LDA predicts that Sb substituting for S (site 3 of 4) in NbW3S8 (P-6m2) (1 in 24) (remark: doubtful) has a density of states N(E) averaged over approximately E_F ± 0.4 eV of 0.305 states/eV per atom. PBEsol predicts that a B-for-C substitution (site 2 of 2) in Si2CGe (R3m) (1 out of 8) has a density of states N(E) averaged over approximately E_F ± 0.4 eV of 0.179 states/eV per atom. LDA gives the ordered Ga0.5Al0.5P (11-20) surface (P3m1) (film thickness 9.7 Å) an electron affinity (EA) of 4.20 eV. MACE-MPA-0 (machine-learned potential) predicts that a neutral C vacancy (next to 3 Mo and 1 Si) in MoSiC2 (P63mc) (32-atom cell, from the pure elements) has a defect formation energy of 0.64 eV. PBE gives the (0001) surface of HfZr4Se10 (R-3m) (15.0 Å film) (remark: doubtful: it includes the strain energy of another functional's geometry) a surface energy per unit area of 0.53 J/m^2. HSE06@PBE predicts that the rocksalt NaF (001) surface (Fm-3m) (film thickness 9.4 Å) has a calculated minimum direct band gap of 7.657 eV. In the lab, bulk NaF (Fm-3m) shows a band gap of 11.5 eV (approximate value). RPBE+D3 gives the anti-ThCr2Si2-type La2BiO2 (100) surface (film thickness 8.2 Å) an E_vac − E_F of 2.72 eV. PBEsol predicts that Cl substituting for O in thenardite (Na2SO4) (Fddd) (1 in 16) has a net spin magnetisation per cell of 1 μB and a maximum spin magnetic moment on a single atom of 0.147 μB. PBE+D3(BJ) predicts that a 2D form of InS (P63/mmc) (1 layer thick) has a cleaving energy of 0.29 J/m^2. r²SCAN predicts that AgCuSn (I4/mmm) has an average volume per atom of 18.4 Å³ per atom. LDA gives the CoCuSi2 (100) surface (Pmn21) (film thickness 3.4 Å) a density of states N(E) averaged over approximately E_F ± 0.2 eV of 0.539 states/eV per atom. PET-OMat-S (machine-learned potential) gives the Y2Sc2Si3 (11-20) surface (P-6m2) (film thickness 7.1 Å) a surface energy per unit area of 0.97 J/m^2. PBE predicts that a slab cut parallel to the (001) plane of NiSi (about 8 Å thick, with germanium in place of the outermost silicon) (remark: doubtful) has a density of states N(E) averaged over approximately E_F ± 0.2 eV of 0.395 states/eV per atom. PBEsol gives ZnGaAl (R-3m) an average volume per atom of 17.6 Å³ per atom. PBEsol predicts that a 2D form of W2Mo2Te5Se3 (remark: doubtful) has an ionization potential (IP) of 5.00 eV. HSE06 gives BiTeCl (P63mc) a calculated minimum direct band gap of 1.740 eV. Experimentally, BiTeCl (P63mc) has a band gap of 0.7 eV (polar hexagonal layered, optical spectroscopy). RPBE gives the (11-20) surface of O3-NaScO2 (R-3m) (9.4 Å film) (remark: doubtful: it includes the strain energy of another functional's geometry) a surface energy per unit area of 1.33 J/m^2. PET-OMat-S (machine-learned potential) gives AlB3N4 (P-43m) an average volume per atom of 7.1 Å³ per atom. r²SCAN predicts that the ordered W0.5Mo0.5O2 (010) surface (Cmmm) (film thickness 7.0 Å) (remark: doubtful: it includes the strain energy of another functional's geometry) has a surface energy per unit area of 1.41 J/m^2. PBE gives Nb4AsN3 (C2) a calculated electronic band gap of 0.00 eV. r2SCAN+rVV10 predicts that Ta3Pb (Pm-3n) has an average volume per atom of 19.0 Å³ per atom. r²SCAN gives O3-KCrS2 a calculated electronic band gap of 1.76 eV. LDA gives Cd2Zn3S3Se2 (R3m) (remark: without LO-TO splitting) a top zone-centre optical mode of 339 cm^-1. SCAN gives an As-for-S substitution (site 2 of 2) in ordered CdS0.5Se0.5 (P3m1) (25% As doping) (remark: doubtful) a net spin magnetisation per cell of 0.323 μB and a maximum spin magnetic moment on a single atom of 0.155 μB. PBE+D4 gives the (010) surface of FeB-type LaSi (Pnma) (7.9 Å film) a density of states N(E) averaged over approximately E_F ± 0.2 eV of 0.705 states/eV per atom. r²SCAN gives a 2D form of BiSbSeTe2 (Pm) (N = 2 layers) an electron effective mass of 0.14 m0. HSE06+D3(BJ) gives the ordered Cd0.5Zn0.5Te (11-20) surface (R3m) (film thickness 9.0 Å) a calculated electronic band gap of 2.29 eV. LDA gives the LaMn2Ge2 (101) surface (I4/mmm) (film thickness 11.4 Å) a density of states N(E) averaged over approximately E_F ± 0.2 eV of 0.824 states/eV per atom, a spin polarization ratio near the Fermi energy of -21.83 % and a maximum spin magnetic moment on a single atom of 2.853 μB. PBEsol predicts that the (100) surface of TiNiGe2 (Pmn21) (7.7 Å film) has an E_vac − E_F of 4.36 eV. r²SCAN predicts that the neutral H interstitial in ThAu (Cmcm) (24-atom supercell at +1.5% equibiaxial strain parallel to (001), Au-rich growth conditions) has a defect formation energy of -0.89 eV. r2SCAN+rVV10 gives a sheet of CuCl (P42/ncm) (4 layers) an electron affinity (EA) of 3.43 eV. PET-MAD-S 1.6 (machine-learned potential) predicts that Mg3ZnIn2 (Amm2) has an excess enthalpy over a mechanical mixture of P-6m2 MgIn and P-6m2 MgZn of 0.292 meV/atom.